{"formula": "tetragonal ThOS", "sg": "P4/nmm", "xc": "r²SCANh", "calculated least direct gap [eV]": 2.13, "observed": "optical gap 2.22 eV (at an unstated temperature, by optical absorption, on a single crystal)"}
{"formula": "rhombohedral VCl₃", "sg": "R3̄", "xc": "PBE+U", "volume [Å³/atom]": 28.5, "observed": "volume 22.62 Å³/atom (diffraction)"}
{"formula": "1T-ZrS₂", "xc": "revPBE", "remark": "it relaxed far from the starting structure", "formation energy [eV/atom]": -1.53, "observed": "formation enthalpy -577.4 kJ/mol (hexagonal, 298 K)"}
{"formula": "hexagonal Y₅Si₃", "sg": "P6₃/mcm", "xc": "BLYP", "lattice constant a [Å]": 8.525, "lattice constant c [Å]": 6.513, "observed": "a = 8.42 Å"}
{"formula": "calcite-type FeCO₃", "xc": "r²SCAN, Reuss's bound, as under hydrostatic pressure", "bulk modulus [GPa]": 116, "observed": "bulk modulus 117 GPa (calcite structure, powder, 300 K, high-pressure XRD)"}
{"formula": "monoclinic SrSeO₄", "sg": "P2₁/c", "xc": "HSE", "calculated least direct gap [eV]": 6.02}
{"formula": "orthorhombic BaLa₂In₂Se₇", "sg": "Pbam", "xc": "r²SCAN+rVV10", "volume [Å³/atom]": 27.6}
{"formula": "monoclinic TlAsSe₂", "sg": "P2₁/c", "xc": "GGA-PBEsol", "lattice constant a [Å]": 6.162, "lattice constant b [Å]": 23.445, "lattice constant c [Å]": 12.391, "cell angle β [degrees]": 109.67}
{"formula": "LiCrGe2O6", "sg": "P21/c", "xc": "HSEsol", "spin moment of Cr [μB]": 2.38, "observed": "ordered moment 2.33 μB (monoclinic pyroxene, low-temperature, powder, for Cr, neutron diffraction)"}
{"formula": "witherite (BaCO₃)", "xc": "vdW-DF3-opt2", "volume [Å³/atom]": 15.0, "observed": "volume 15.23 Å³/atom (diffraction)"}
{"formula": "A15 V3Ge", "sg": "Pm-3n", "xc": "BLYP", "elastic constant C33 [GPa]": 206, "elastic constant C44 [GPa]": 31.9, "elastic constant C66 [GPa]": 31.9, "observed": "C44 70.3 GPa (300 K)"}
{"formula": "orthorhombic perovskite SrZrO₃", "sg": "Pnma", "xc": "revPBE", "calculated least direct gap [eV]": 3.72}
{"formula": "monoclinic Li₂WO₃(TeO₃)", "sg": "P2₁/c", "xc": "GGA-PBE", "volume [Å³/atom]": 12.7, "observed": "volume 12.21 Å³/atom (293 K, diffraction)"}
{"formula": "Mn3Al2Si3O12", "sg": "Ia-3d", "xc": "AM05", "remark": "in its own antiferromagnetic order", "net magnetic moment [μB/atom]": 0.00}
{"formula": "NaCl-type YbSe", "xc": "AM05", "lattice constant a [Å]": 5.738, "observed": "a = 5.93 Å"}
{"formula": "orthorhombic Ca₂CuO₃", "sg": "Immm", "xc": "HSE", "bulk modulus [GPa]": 122}
{"formula": "orthorhombic Ag₂GeS₃", "sg": "Cmc2₁", "xc": "r²SCAN+D4", "volume [Å³/atom]": 22.0, "observed": "volume 22.06 Å³/atom (diffraction)"}
{"formula": "AlB2-type TaB₂", "xc": "optB86b-vdW", "lattice constant a [Å]": 3.094, "lattice constant c [Å]": 3.318, "observed": "a = 3.087, c = 3.247 Å (AlB2-type hexagonal, ceramic, X-ray diffraction)"}
{"formula": "FeSb2O4", "sg": "P42/mbc", "xc": "GGA-PBE", "remark": "the highest polar mode's", "TO phonon at Γ [cm⁻¹]": 651}
{"formula": "MgCu2-type CaAl₂", "xc": "rVV10", "lattice constant a [Å]": 7.974, "observed": "a = 8.02 Å (C15 Laves)"}
{"formula": "rock-salt EuSe", "xc": "r²SCAN+D4", "spin moment of Eu [μB]": 6.84, "observed": "ordered moment 6.96 μB (NaCl type, for Eu, extrapolated to 0 K)"}
{"formula": "full-Heusler Mn₂VAl", "xc": "RPBE", "net magnetic moment [μB/atom]": 0.50, "observed": "saturation moment per atom 0.485 μB (L21, 5 K)"}
{"formula": "KTaO3", "sg": "Pm-3m", "case": "on the r2SCAN structure", "xc": "CAM-B3LYP", "calculated band gap [eV]": 6.65, "observed": "band gap 3.62 eV (cubic perovskite, 286 K, second of two analyses of same data, Faraday effect)"}
{"formula": "spinel Sn₃N₄", "sg": "Fd3̄m", "xc": "r²SCAN", "bulk modulus [GPa]": 185, "observed": "bulk modulus 158 GPa (powder, high-pressure X-ray diffraction in argon)"}